Simulation summary

Ba3Sr3As4P2 (space group #189) was studied in ωB97X, where its calculated max. energy gap near EF equals 5.308 eV and its calculated gap between the highest occupied and lowest unoccupied levels equals 5.308 eV. Pb3Sn3Se2Te4 (space group #8) was studied in HSE, where its calculated max. energy gap near EF equals 0.566 eV and its calculated gap between the highest occupied and lowest unoccupied levels equals 0.566 eV. Within HSE, neutral antisite S on the Te sublattice (S_Te) (next to 2 Ge and 1 Sn) in Sn2Ge2STe3 (space group #6) (32 atoms/cell) is found to have a calculated max. energy gap near EF of 0.867 eV and a calculated gap between the highest occupied and lowest unoccupied levels of 0.867 eV. A P dopant on a S site (P_S) (site 2 of 6) in a sheet of W4MoS6Te4 (substitution level 1/18) was studied in HISS, where its calculated max. energy gap near EF equals 1.240 eV, its calculated gap between the highest occupied and lowest unoccupied levels equals 0.590 eV, its total spin moment ms of the cell equals 1 μB and its maximum local spin moment equals 0.180 μB. NaNiSO4F (space group #15) was studied in HSE (remark: not the ground state), where its calculated max. energy gap near EF equals 5.369 eV, its calculated gap between the highest occupied and lowest unoccupied levels equals 5.369 eV and its maximum local spin moment equals 1.786 μB. Within HSE, ScCrS3 (space group R-3) is found to have a calculated max. energy gap near EF of 1.732 eV, a calculated gap between the highest occupied and lowest unoccupied levels of 1.732 eV and a maximum local spin moment of 3.028 μB. I substituting for S in a sheet of InBiS (1 in 12) was studied in HSE (remark: doubtful: a missing or small moment may come from starting with too little spin, or none), where its calculated max. energy gap near EF equals 1.479 eV and its calculated gap between the highest occupied and lowest unoccupied levels equals 0.000 eV. SiP (silicon phosphide) (space group #164) was studied in r2SCAN+D3(BJ), where its calculated max. energy gap near EF equals 0.600 eV and its calculated gap between the highest occupied and lowest unoccupied levels equals 0.600 eV. When SiP (Cmc21) is measured, the band gap is 1.71 eV. Within DD-PBE0, Ir substituting for Y in YVO4 (space group I41/amd) (1 in 6) is found to have a calculated max. energy gap near EF of 3.789 eV and a calculated gap between the highest occupied and lowest unoccupied levels of 3.789 eV. As measured, undoped YVO4 (I41/amd) has a band gap of 3.8 eV. A Te dopant on a P site (Te_P) (next to 4 Al) in In2Al5P3As4 (space group #160) (substitution level 1/9) was studied in rMGGAC, where its calculated max. energy gap near EF equals 1.764 eV and its calculated gap between the highest occupied and lowest unoccupied levels equals 0.000 eV. Within RS-DDH, a Cu dopant on a Cd site (Cu_Cd) in Mg2Cd2Se3Te (space group #5) (x_Cu = 12.5%) is found to have a calculated max. energy gap near EF of 1.327 eV, a calculated gap between the highest occupied and lowest unoccupied levels of 1.071 eV, a total spin moment ms of the cell of 1 μB and a maximum local spin moment of 0.378 μB. Within HSEsol, a Te dopant on a Mg site (Te_Mg) in MgC2 (magnesium acetylide) (space group #136) (x_Te = 25%) is found to have a calculated max. energy gap near EF of 0.459 eV and a calculated gap between the highest occupied and lowest unoccupied levels of 0.459 eV. TiSn2PtS8 (space group #164) was studied in r2SCAN+D3(BJ), where its calculated max. energy gap near EF equals 0.592 eV and its calculated gap between the highest occupied and lowest unoccupied levels equals 0.592 eV. Within HSE, a Si dopant on a Sb site (Si_Sb) (site 1 of 3) in Sn2BiSb3Te8 (space group #160) (x_Si = 16.7%) is found to have a calculated max. energy gap near EF of 0.294 eV and a calculated gap between the highest occupied and lowest unoccupied levels of 0.000 eV. Within optB86b-vdW, 2H-YCuO2 is found to have a calculated max. energy gap near EF of 2.763 eV and a calculated gap between the highest occupied and lowest unoccupied levels of 2.763 eV. As measured, YCuO2 (phase not stated) has an optical gap of 3.5 eV. Within LMBJ, a Sb dopant on a Te site (Sb_Te) in ZrOTe (space group #129) (substitution level 1/8) is found to have a calculated max. energy gap near EF of 0.455 eV and a calculated gap between the highest occupied and lowest unoccupied levels of 0.000 eV. Ga3Al3P2As4 (space group #6) was studied in vdW-DF3-opt1, where its calculated max. energy gap near EF equals 1.269 eV and its calculated gap between the highest occupied and lowest unoccupied levels equals 1.269 eV. Al3P2As (space group #6) was studied in HSE, where its calculated max. energy gap near EF equals 1.980 eV and its calculated gap between the highest occupied and lowest unoccupied levels equals 1.980 eV. Within DD-r2SCANH, a Rh dopant on a Pb site (Rh_Pb) (6-fold site) in tetragonal lead(II,IV) oxide (substitution level 1/12) (remark: doubtful: the result may have an error that comes from the set-up or the analysis) is found to have a calculated max. energy gap near EF of 1.290 eV and a calculated gap between the highest occupied and lowest unoccupied levels of 1.290 eV. As measured, undoped Pb3O4 (red lead, P42/mbc) has a band gap of 2.14 eV. Cd4ZnS3Se2 (space group #8) was studied in DD-RSH-CAM, where its calculated max. energy gap near EF equals 2.261 eV and its calculated gap between the highest occupied and lowest unoccupied levels equals 2.261 eV. A Bi dopant on a Te site (Bi_Te) (site 4 of 8) in Mg3Cd5Te8 (space group #6) (substitution level 1/16) was studied in DD-PBE0, where its calculated max. energy gap near EF equals 0.790 eV, its calculated gap between the highest occupied and lowest unoccupied levels equals 0.000 eV, its total spin moment ms of the cell equals 1 μB and its maximum local spin moment equals 0.300 μB. Within r²SCAN, Ni substituting for Rh in ScRhTe (space group F-43m) (1 in 8) is found to have a calculated max. energy gap near EF of 0.776 eV and a calculated gap between the highest occupied and lowest unoccupied levels of 0.000 eV. A neutral vacancy on the Sb sublattice (V_Sb) in Rb2CaMgSb2 (space group #115) (24 atoms/cell) was studied in HSE (remark: doubtful: the run may have ended in a false, metastable or unconverged electronic or spin state), where its calculated max. energy gap near EF equals 0.355 eV, its calculated gap between the highest occupied and lowest unoccupied levels equals 0.000 eV, its total spin moment ms of the cell equals 0.000 μB and its maximum local spin moment equals 0.000 μB. Within HSE06+D3, GaS (space group R-3m) is found to have a calculated max. energy gap near EF of 2.586 eV and a calculated gap between the highest occupied and lowest unoccupied levels of 2.586 eV. Experiment gives GaS (3-layer polytype, R-3m) a band gap of 2.55 eV (film, room-temperature photoluminescence).